DFT results

Crystal & Symmetry & Case & measured & Theory & Remark & Highest phonon wavenumber at q = 0 (without LO–TO splitting) [1/cm] \\
\hline
monoclinic wolframite-type WCuO$_4$ & - & (010) biaxial strain, ε = +1% & unstrained WCuO4 (P-1): highest zone-centre phonon 906 cm⁻¹ (single crystal, Raman scattering) & hybrid DFT (HSE06) & not the ground state; without LO-TO splitting & 958 \\
InGa2AlSb2As2 & Cm & -3% uniaxial strain along [001], other dimensions held & - & SevenNet-0 (machine-learned potential) & without LO-TO splitting & 311 \\
tetragonal ordered KLiSe$_{0.5}$Te$_{0.5}$ & P4mm, #99 & uniaxially strained by -2.4% along [110] & - & HISS & without LO-TO splitting & 360 \\
HfW2Si6 & C222 & - & - & PET-OMat-S (machine-learned potential) & without LO-TO splitting & 410 \\
monoclinic ZnMgCd$_4$Se$_5$Te & Cm, #8 & (001) biaxial strain, ε = -1% & - & hybrid DFT (HSE06) & without LO-TO splitting & 298 \\
hexagonal PtLaP & P$\bar{6}$m2, #187 & - & - & hybrid DFT (HSE06) & without LO-TO splitting & 261 \\
hexagonal PdYP & P6$_3$/mmc, #194 & +3% biaxial strain in (0001), no Poisson relaxation & - & DFT (PBEsol) & without LO-TO splitting & 268 \\
trigonal ordered ZnS$_{0.5}$Se$_{0.25}$Te$_{0.25}$ & P3m1, #156 & - & - & BEEF-vdW & without LO-TO splitting & 311 \\
tetragonal Zr$_2$NbCN$_2$ & I4mm, #107 & - & - & DFT (PBEsol) & without LO-TO splitting & 602 \\
trigonal HgMnMg$_2$Te$_4$ & P3m1, #156 & cell parameters taken from Mg$_2$CdHgTe$_4$ & - & SevenNet-0+D3(BJ) (machine-learned potential) & without LO-TO splitting & 250 \\
2H-NbS$_2$ & - & (0001) biaxial strain, ε = +2.4% & unstrained NbS2 (3-layer polytype, R3m): highest zone-centre phonon 450 cm⁻¹ (Raman spectroscopy) & rev-vdW-DF2 & without LO-TO splitting & 374 \\
cubic SnTi$_3$ & Pm$\bar{3}$n, #223 & - & - & DFT (r2SCAN) & without LO-TO splitting & 326 \\